First-principles data

Calculations on GaMo6Ti in Amm2 with rMS-RPBEl (remark: doubtful: the average over energy may be far from the value at the Fermi level itself, and can even change the other way) yield a N(E) within ~0.2 eV of E_F of 0.817 states/eV per atom.
With RS-DDH, we obtain for BeCl3Cs in C2/m a computed bandgap of 9.0 eV.
With rVV10, we obtain for GeSe2 in P63mc (remark: doubtful: it relaxed to a cell whose proportions differ from the given one's by over 8%) an average volume per atom of 23 Å3/atom.
With r2SCAN, we obtain for In3GaN4 in R-3m an E_f of 0.1 eV per atom.
With r2SCAN, we obtain for Al2Ga4N3P3 in P3m1 a lowest optical phonon frequency at Γ (imaginary shown as negative) of 58.82 cm⁻¹.
With PET-OMat-S (machine-learned potential), we obtain for BiLi2Rb4Sb in Amm2 (+3% [001] uniaxial strain, lateral dimensions fixed) a lowest optical phonon frequency at Γ (imaginary shown as negative) of 35.57 cm⁻¹.
With PBEsol, we obtain for ordered In0.6Ga0.4As0.8P0.2 in Cm an E_f of -0.2 eV per atom.
Calculations on Pd2Cu2Sn in I4mm (on the lattice of Au2Cu2Sn) with r2SCAN yield a computed bandgap of 0.0 eV.
With r2SCAN, we obtain for HfRu2Y in P4/mmm a computed bandgap of 0.0 eV.
With PBEsol, we obtain for VZn3 in Pm-3m an average volume per atom of 13 Å3/atom. In the lab, it shows a volume of 14.24 Å³/atom (diffraction).
With r2SCAN, we obtain for ordered Ba0.5Ca0.5O2 in C2/m a cell length a of 6.234 Å, a b-axis length of 5.094 Å, a ρ of 4.484 g/cm3, a mean nearest-neighbour (NN) spacing of 1.802 Å and a mean Ba–neighbor distance (8 nearest neighbors) of 2.723 Å.
Calculations on BeCdSeTe3Zn2 in Pm (at 2 GPa) with PBEsol yield a computed minimum direct band gap of 0.899 eV.